Computed values

KEuPSe4 (P2_1/m, #11), geometry from r2SCAN plus rVV10 nonlocal correlation by B3LYP → computed bandgap energy 1.74 eV; vs observed: optical gap 1.88 eV (at an unstated temperature)
MgTe2O5 (Pbcn, #60) by revPBE+D3 → computed bandgap energy 2.42 eV
Cs2AgVS4 (Fddd, #70), geometry from r2SCAN plus rVV10 nonlocal correlation by QSGW → computed bandgap energy 3.04 eV
La4InSbS9 (P41212) by r²SCAN0 → computed bandgap energy 4.17 eV; vs observed: optical gap 2.07 eV
Na3Sn2ClF6 (R-3c, #167), single point on the r2SCAN geometry by HSE06 with spin-orbit coupling → computed bandgap energy 4.21 eV; vs observed: band gap 3.88 eV (UV-vis-NIR diffuse reflectance)
Ta3N5 (Cmcm, #63) by HSE06+D3 → computed bandgap energy 2.26 eV
K2AgVS4 (Fddd, #70), geometry from r2SCAN plus rVV10 nonlocal correlation by PBEsol with ACBN0's U's → computed bandgap energy 1.51 eV
2D layered perovskite Cs3Sb2I9, geometry from r2SCAN plus rVV10 nonlocal correlation by B3LYP → computed bandgap energy 2.28 eV; vs observed: band gap 2.05 eV (layered perovskite)
demicheleite-(Cl) (BiSCl) (Pnma, #62), geometry from r2SCAN plus rVV10 nonlocal correlation by DD-r²SCANH with spin-orbit coupling → computed bandgap energy 2.21 eV; vs observed: band gap 1.89 eV (SbSI type)
K3B6O10Cl (R3m, #160), single point on the r2SCAN geometry by r²SCAN0 → computed bandgap energy 7.99 eV
delafossite CuAlO2 (R-3m, #166) by r²SCANh → computed bandgap energy 3.17 eV
NaInSe2 (R-3m, #166), single point on the r2SCAN geometry by HSE → computed bandgap energy 1.84 eV
Ba5Nb4O15 (P-3m1, #164), single point on the r2SCAN geometry by DD-RSH-CAM with spin-orbit coupling → computed bandgap energy 5.14 eV; vs observed: band gap 3.59 eV (powder, UV-vis diffuse reflectance)
LiSrBO3 (P2_1/c, #14), single point on the r2SCAN geometry by mBJ → computed bandgap energy 7.00 eV; vs observed: LiSrBO3 (P21/c): optical gap 5.81 eV (powder, Gd-doped phosphor study, sol-gel, diffuse reflectance)
InNbO4 (P2/c, #13) by r²SCAN → computed bandgap energy 3.75 eV
Bi12TiO20 (I23, #197), single point on the r2SCAN geometry by PBEsol with its own U and V → computed bandgap energy 2.37 eV; vs observed: band gap 3.1 eV (sillenite, single crystal)
gamma-CuBr (F-43m) by revPBE → computed bandgap energy 0.48 eV; vs observed: band gap 2.94 eV (cubic, 300 K, direct)
cubic BaZrO3 (Pm-3m), on the r2SCAN structure by G₀W₀@PBE → computed bandgap energy 4.99 eV; vs observed: band gap 4.74 eV (cubic perovskite, UV-visible transmittance)
fergusonite LaNbO4 by PBE0 → computed bandgap energy 6.21 eV; vs observed: band gap 4.35 eV (monoclinic fergusonite, powder, UV-vis diffuse reflectance)
zinc-blende CuCl by PBE+D3 → computed bandgap energy 0.62 eV; vs observed: band gap 3.4 eV (0 K)
BeTe (F-43m), on the r2SCAN structure by HISS → computed bandgap energy 2.96 eV; vs observed: band gap 2.8 eV (zinc blende, 300 K, indirect, optical reflection)
α-Dy2S3 by LAK (remark: 4f levels left out) → computed bandgap energy 1.41 eV; vs observed: band gap 1.77 eV (orthorhombic)
AgPd(IO3)3 (P-1, #2) by PBE0 → computed bandgap energy 4.27 eV
3R-InSe by r²SCAN → computed bandgap energy 0.93 eV; vs observed: band gap 1.25 eV (γ, single crystal, 298 K, PL peak energy, exfoliated multilayer flake about 20 nm thick, photoluminescence)